Computed values

| Formula | Symmetry | Case | Theory | Atomic volume [Å³/atom] | measured |
|---|---|---|---|---|---|
| Sr$_2$HfS$_4$ | Pbam | - | r²SCAN+rVV10 | 24.6 | - |
| Y$_{16}$CoSe$_{15}$S$_{16}$ | P1 | - | r2SCAN | 24.0 | - |
| Cu$_{27}$Se$_{20}$ | R3m | - | r²SCAN+rVV10 | 18.2 | - |
| PbMn$_2$F$_6$ | Pnma | - | r²SCAN+U | 14.7 | - |
| MgGeAs2 | I-42d | - | HSEsol | 24.1 | - |
| SrNi$_6$Ge$_4$ | P-6m2 | - | r2SCAN | 13.9 | - |
| LaFe9Ga4C | I4/mcm | - | r2SCAN | 13.8 | - |
| FeCuSn | P4/nmm | - | r2SCAN | 15.6 | - |
| Li$_3$PdAu$_4$ | P4/mmm | - | r2SCAN | 15.2 | - |
| BaZrN$_2$ | P4/nmm | - | LDA | 17.4 | - |
| Sr$_8$Ca$_{15}$VSb$_{16}$ | Cm | - | HSEsol | 35.0 | - |
| CuGa$_2$Te$_4$ | I-42m | - | r²SCAN+rVV10 | 28.8 | - |
| CaLaGa$_3$O$_7$ | P2$_1$ | - | r2SCAN | 13.9 | - |
| TiW$_7$S$_{16}$ | R3m | - | HSE06+D3 | 16.7 | - |
| Fe$_4$Ni$_3$ | I4/mmm | - | r2SCAN | 11.3 | - |
| Zn$_8$TiSn$_{15}$O$_{40}$ | Cm | - | r²SCANh | 12.8 | - |
| Tb$_3$Ni$_2$B$_2$N$_3$ | I4/mmm | - | r2SCAN | 12.2 | - |
| V$_2$Sb | Pmmn | - | r2SCAN | 17.6 | - |
| CaV$_3$O$_6$ | P4$_2$/nmc | - | r²SCAN+U | 10.4 | - |
| α-P4S4 | C2/c | - | r²SCAN+rVV10 | 23.2 | volume = 23.57 Å³/atom (diffraction) |
| Sc$_4$N | C2/c | - | r2SCAN | 19.8 | - |
| ZrPdSn | F-43m | - | r2SCAN | 21.4 | volume = 21.05 Å³/atom (diffraction) |
| Bi2Sb2S3 | R-3m | - | vdW-DF3-opt2 | 27.3 | - |
| ZrTi2N4 | Pnma | - | r2SCAN | 10.3 | - |
| CaZn7Ni8O16 | R-3m | - | r²SCAN+U | 9.7 | - |
| Sc$_2$GeO$_5$ | C2/c | - | HSE06 | 12.7 | volume = 12.69 Å³/atom (diffraction) |
| Ca$_2$CoOsSi$_2$ | P-4m2 | - | r2SCAN | 19.2 | - |
| BTe | P6$_3$/mmc | - | r²SCAN+rVV10 | 20.8 | - |
| tetragonal LaC2 | I4/mmm | - | r2SCAN | 17.1 | volume = 16.95 Å³/atom (diffraction) |
| Ti$_{15}$VO$_{24}$ | P1 | - | r²SCAN+U | 10.8 | - |
| Sc$_4$O$_3$ | I4/mmm | spin-restricted | r2SCAN | 12.8 | - |
| Gd$_2$V$_2$O$_7$ | P-1 | - | r²SCAN+U | 13.0 | - |